[PBEsol] Ti8N3O (space group C2/m), neutral N interstitial, 36-atom cell: density of states within about 0.4 eV of the Fermi energy = 0.640 states/eV per atom
[r2SCAN+SOC] Rh3Nb (space group Pm-3m): volume per atom = 14 Å³/atom; vs experiment: volume 14.43 Å³/atom (diffraction)
[HSE06] (001)-oriented Ag2Te3 surface (space group Immm), d_slab = 9.9 Å (remark: doubtful): density of states within about 0.2 eV of the Fermi energy = 0.221 states/eV per atom
[HSE03] Ti3ZrS4Se4, free-standing 2D crystal: valence band maximum below the vacuum level = 5.5 eV
[HSE06] ZnScMg2 (space group P4mm), neutral Zn antisite on the Mg site (ZnMg) (12-fold site), 32-site supercell, all Δμ = 0 relative to the elemental phases (remark: doubtful: it includes the strain energy of another functional's geometry): formation enthalpy = -0.2 eV
[r2SCAN+SOC] (11-20)-oriented CuLuSi surface (space group P6_3/mmc), d_slab = 4.1 Å: electron affinity = 3.8 eV
[HSE06] (11-20)-oriented BeRb4P2 surface (space group R-3m), d_slab = 14.4 Å: mean nearest-neighbour distance = 2.763 angstrom, distance between the top and bottom atomic planes of the slab = 11.96 angstrom, shortest interatomic contact = 1.990 angstrom
[HSE06] (100)-oriented ZnSr2PAs surface (space group Cmc2_1), d_slab = 4.2 Å: valence band maximum below the vacuum level = 3.0 eV
[PBEsol] CuAl2-type Fe2B: total magnetic moment per atom = 1.1 μB/atom; vs experiment: saturation moment per atom 1.27 μB (CuAl2 type)
[SOGGA] Ga3In5Se4S4 (space group P3m1), neutral In vacancy (VIn) (site 1 of 5), 48-atom supercell: calculated energy gap between occupied and unoccupied states = 0.000 eV
[PBEsol] Sn2NiCu2Ag3 (space group P-4m2), Au on the Ni site (AuNi), sublattice concentration 1/4: density of states within about 0.4 eV of the Fermi energy = 0.326 states/eV per atom
[r2SCAN] (110)-oriented CuAgLa2 surface (space group P4/mmm), d_slab = 7.9 Å: WF = 2.9 eV